Compound, Space group, expt., Method, Volume per atom [Å³ per atom]
K₂Li₂PbO₄, C2/m, -, HSE06, 13.5
SnS₂, P4₂/nmc, -, rVV10, 26.3
CdZnSiGeAs4, I-4, -, PET-MAD-S 1.6+D3(BJ) (machine-learned potential), 22.9
MgZn₃Bi₂Sb₂N₈, P1, -, r²SCAN, 14.7
Ti₆CuAlGa, P6̄, -, r²SCAN, 16.2
KNaPuCl₆, Cm, -, PBEsol, 28.8
NbPdAu₇, Imm2, -, PBEsol, 16.8
Ni3Ag6InSb, Cm, -, PET-OMat-S (machine-learned potential), 16.6
Y₅Sc₃C₂N₂S₄, Cm, -, r²SCAN, 17.1
Ba₄Cu₈Te₃Se₅, Pm, -, PBEsol, 22.3
ScRu₂CP, Cmcm, -, PBEsol, 13.5
L21-TiNi₂Al, -, -, PBEsol, 12.4
NbRuC, P4/nmm, -, GAM, 12.2
Ta₂MoZn₂, P4/mbm, -, PET-OMAD-S (machine-learned potential), 15.3
Co3B, Pnma, volume 9.54 Å³/atom (diffraction), PET-OMat-S (machine-learned potential), 9.4
1T-ZrS2, P-3m1, -, PET-OMat-S+D3(BJ) (machine-learned potential), 21.8